crystal & symmetry & case & functional & remark & result & experimental value \\
\hline
B20 RuGe & P213 & - & DFT-PBEsol & doubtful: the gap is so narrow that the bands may be crossed or inverted & calculated minimum vertical band gap 0.256 eV & band gap 0.15 eV (B20 cubic, ceramic, electrical resistivity) \\
CdHgS$_2$ & P$\bar{4}$m2 & m/n superlattice, m = 4, n = 4 & DFT (r2SCAN) & - & average volume per atom 25.7 Å^3/atom & - \\
In7PAs6 & R3m & - & r2SCAN+D4 & - & enthalpy of formation -0.37 eV atom⁻¹ & - \\
SrAu2O4 & I41/a & on the lattice of BaAu2O4 & AM05 & - & calculated minimum vertical band gap 1.484 eV & - \\